Simulation summary

We ran PBEsol on ordered Sn0.3125Ge0.6875 (space group Pm) (-0.8% (001) biaxial strain) and found that its computed band gap is 0.00 eV.
We ran rigid-ion Morse (force field) on lithium scandium oxide (LiScO2) (space group R-3m) and found that its bulk modulus is 124 GPa.
We ran LDA on MgSr2TeO6 (space group P4/mmm) and found that its energy of formation is -2.50 eV/atom.
We ran PBEsol on lanthanum palladium oxide (La4Pd3O10) (space group I4/mmm) (lattice parameters set to La4Ni3O10 values) and found that its mean distance to the nearest neighbour is 2.065 Å and its mean distance from the Pd site to its 6 nearest neighbours is 1.952 Å.
We ran SevenNet-l3i5 (machine-learned potential) on indium gold oxide (InAuO) (space group Cmme) (remark: doubtful: it relaxed to a cell whose proportions differ from the given one's by over 8%; without LO-TO splitting) and found that its top optical phonon is 528 cm-1.
We ran PBE on cadmium zinc sulfide (CdZn5S6) (space group Cm) (+0.8% (100) biaxial strain) and found that its energy relative to the unstrained cell is 0.781 meV/atom and its mean in-plane stress, positive in tension is 0.909 GPa.
When ordered ZrS1.5Se0.5 (space group P3m1) is calculated with LDA, the hole mass (harmonic mean over directions) is 0.291 m_e.
When RbAgIn2Br8 (space group P-1) (at 2 GPa) is calculated with PBE, the volume is 30.6 Å³/atom.
We ran PBE+U on NaNiW2O8 (space group P-3m1) and found that its largest spin moment on one atom is 1.740 μB.
Experiment gives unstrained La2C3 (I-43d) a density of 6.08 g/cm³. We ran PBE on Pu2C3-type dilanthanum tricarbide (+1.6% (001) biaxial strain) and found that its density is 5.941 g/cm³, its mean distance to the nearest neighbour is 1.867 Å, its shortest distance from La to its first shell of neighbours is 2.677 Å, its longest distance from La to its first shell of neighbours is 3.051 Å and its strain normal to the (001) plane is -0.980 %.
When ordered Mg0.5Zn0.5O (space group R-3m) (-2% uniaxial deformation along [0001]) is calculated with PBEsol (remark: without LO-TO splitting), the top optical phonon is 618 cm-1.
When tetragonal Ba2CoSi2O7 (shear strain of +4.5% between the [110] and [001] directions) is calculated with PBEsol, the mean distance to the nearest neighbour is 1.830 Å, the shortest distance from Si to its first shell of neighbours is 1.612 Å and the longest distance from Si to its first shell of neighbours is 1.680 Å.
In experiments on Ni2In (P63/mmc), the volume is 13.56 Å³/atom (diffraction). When hexagonal Ni2In (space group P63/mmc) is calculated with r2SCAN, the volume is 13.7 Å³/atom.
We ran PBE on AlGaMgSe4 (space group R3m) and found that its elastic constant C44 is 10.46 GPa, its Poisson's ratio (Hill average) is 0.299, its longitudinal speed of sound in a polycrystal is 3.640 km/s, its transverse speed of sound in a polycrystal is 1.947 km/s and its elastic Debye temperature is 222.4 K.
We ran LDA on ordered GaP0.5As0.5 (space group R-3m) and found that its density of states within about 0.2 eV of the Fermi level is 0.460 states/eV per atom and its mean Fermi velocity is 8.381 10⁵ m/s.
We ran SevenNet-l3i5 (machine-learned potential) on RuRhAl2 intermetallic (space group P2/m) (P2/m ordering) and found that its bulk modulus is 203 GPa.